Computed values

| Crystal | Symmetry | Case | lab value | Theory | Remark | Result |
|---|---|---|---|---|---|---|
| LaPd₂Sb₂Zr | P3̄m1 | - | - | MACE-MPA-0 (machine-learned potential) | - | minimum optical phonon frequency ω_min at the Γ point (imaginary modes negative) 52.18 cm^-1 |
| AgCuNb₃ | I4mm | - | - | DFT (PBEsol) | doubtful: it relaxed to a cell whose proportions differ from the given one's by over 8% | volume per atom 16 Å3/atom |
| BrCl₂Cs₄H | P2/m | - | - | r2SCAN meta-GGA | - | enthalpy of formation -1.7 eV/atom |
| Ca₂Ga₃ | Immm | - | - | DFT (PBEsol) | without LO-TO splitting | highest-frequency Γ mode without LO–TO splitting 209 cm^-1 |
| Rb₂S₄SnSr | I4̄2m | - | - | r2SCAN+D3(BJ) | - | electron effective mass 0.43 mₑ |
| Al₂CS | I4̄2d | - | - | HSE06 hybrid DFT | doubtful: it includes the strain energy of another functional's geometry | enthalpy of formation -0.7 eV/atom |
| Ni5Al3 | Cmmm | +3% biaxial strain in the (010) plane | - | CHGNet 0.3.0 (machine-learned potential) | doubtful: it relaxed to a cell whose proportions differ from the given one's by over 8%; without LO-TO splitting | highest-frequency Γ mode without LO–TO splitting 319 cm^-1 |
| LiNa₇O₄ | Imm2 | - | - | DFT-LDA | doubtful: it includes the strain energy of another functional's geometry | enthalpy of formation -1.5 eV/atom |
| MnTa₂V₃ | R3̄m | - | - | AM05 | - | DOS within ~0.2 eV of EF 0.468 states/eV per atom |
| AlFe₂Mn₄Pb | I4/mmm | - | - | DFT (PBEsol) | - | Poisson's ratio (Hill) 0.287; polycrystalline P-wave velocity 5.162 km s⁻¹; transverse sound velocity vt of the polycrystalline aggregate 2.822 km s⁻¹; Debye temperature derived from elastic moduli 399.2 K |
| Al₂Ru | I4/mmm | +2.25% uniaxial strain along [001], other dimensions held | - | r2SCAN meta-GGA | - | minimum optical phonon frequency ω_min at the Γ point (imaginary modes negative) 242.3 cm^-1 |
| CsCuF₆Fr₂ | Fm3̄m | - | - | HSE06 hybrid DFT | - | theoretical band gap Eg 4.0 eV |
| AlZn₂Zr | Amm2 | - | - | PET-OMAD-S (machine-learned potential) | without LO-TO splitting | highest-frequency Γ mode without LO–TO splitting 262 cm^-1 |
| Al₃InN₆Sc₂ | P3̄m1 | - | - | PET-OMAD-S (machine-learned potential) | - | enthalpy of formation -1.3 eV/atom |
| rhombohedral Sb | R-3m | +1.12% shear strain between [1-100] and [0001] | - | HSE06 hybrid DFT | - | DOS within ~0.2 eV of EF 0.049 states/eV per atom; energy relative to the unstrained structure 0.403 meV per atom; shear stress σs 0.362 GPa |
| Au₂InScSi₂ | P6̄m2 | - | - | r2SCAN meta-GGA | without LO-TO splitting | highest-frequency Γ mode without LO–TO splitting 315 cm^-1 |
| Ba₂CaO₃ | C2/c | +3.6% shear strain between [001] and [010] | - | PET-OMAD-S+D3(BJ) (machine-learned potential) | - | energy relative to the unstrained structure 2.027 meV per atom; shear stress σs 0.966 GPa |
| INaPbSe | R3m | - | - | PET-MAD-S 1.6 (machine-learned potential) | - | enthalpy of formation -1.1 eV/atom |
| In2Se2BrI | Cm | - | - | HSE06+D3 | - | volume per atom 35 Å3/atom |
| Ti3IrRhIn3 | P-6 | - | - | r2SCAN meta-GGA | doubtful | room-temperature resistivity 60 μΩ·cm |
| CuIn₂SnSr | I4mm | - | - | HSE06 hybrid DFT | - | theoretical band gap Eg 0.0 eV |
| IrNiSi₄ | R3̄m | - | - | PET-OMat-S (machine-learned potential) | - | elastic stiffness coefficient c44 37.33 GPa; Poisson's ratio (Hill) 0.401; polycrystalline P-wave velocity 5.394 km s⁻¹; transverse sound velocity vt of the polycrystalline aggregate 2.189 km s⁻¹; Debye temperature derived from elastic moduli 302.5 K |
| Ga2B2As3Sb | Cm | - | - | HSE06 hybrid DFT | - | theoretical band gap Eg 0.4 eV |
| Ga₄SSe₃ | P6₃mc | +1.2% biaxial strain in the (0001) plane | - | DD-r2SCANH | - | theoretical Eg (direct) 2.040 eV |
| L1₁-ordered CuPt | - | at 9 GPa | - | MACE-MPA-0 (machine-learned potential) | without LO-TO splitting | highest-frequency Γ mode without LO–TO splitting 249 cm^-1 |
| manganese gallium selenide | I4̄ | -3.6% biaxial strain in the (001) plane | unstrained MnGa2Se4 (I-4): highest zone-centre phonon = 255.3 cm⁻¹ (single crystal, 295 K, polarised Raman) | B3LYP | without LO-TO splitting | highest-frequency Γ mode without LO–TO splitting 245 cm^-1 |
| BaMg₂PtSi | I4mm | - | - | r2SCAN meta-GGA | - | a-axis lattice constant 4.573 angstrom; c 11.20 angstrom; mass density 5.798 g/cm^3; mean nearest-neighbour distance 2.775 angstrom |
| magnesium indium selenide | I4̄2m | +1.6% biaxial strain in the (110) plane, other dimensions held | - | HSE06 hybrid DFT | without LO-TO splitting | highest-frequency Γ mode without LO–TO splitting 269 cm^-1 |
| MoN₂Ti | P6̄ | on the lattice of ZrMoN2 | - | r2SCAN meta-GGA | doubtful | phonon-limited basal-plane resistivity at 300 K 44.24 μΩ·cm; phonon-limited electrical resistivity ρc at 300 K 82.29 μΩ·cm; EPC constant λ 0.222; electron mean free path at 300 K 7.177 nm |
| aluminum monotelluride | R3̄m | +0.75% biaxial strain in the (0001) plane | - | r2SCAN+D3(BJ) | - | a-axis lattice constant 4.122 angstrom; mass density 4.053 g/cm^3; mean nearest-neighbour distance 2.611 angstrom; shortest bond length from Al to its first coordination sphere 2.539 angstrom; longest Al–neighbour distance in the first coordination sphere 2.683 angstrom |
| wurtzite InSb | P63mc | +1.5% uniaxial strain along [0001], other dimensions held | unstrained InSb (sphalerite, F-43m): band gap = 0.17 eV (300 K, direct) | DFT (PBEsol) | - | theoretical band gap Eg 0.0 eV |
| Sc2O3 | Pbcn | on the lattice of In2O3 | unstrained Sc2O3 (bixbyite, Ia-3): band gap = 6.3 eV | DFT (PBEsol) | - | theoretical Eg (direct) 3.500 eV |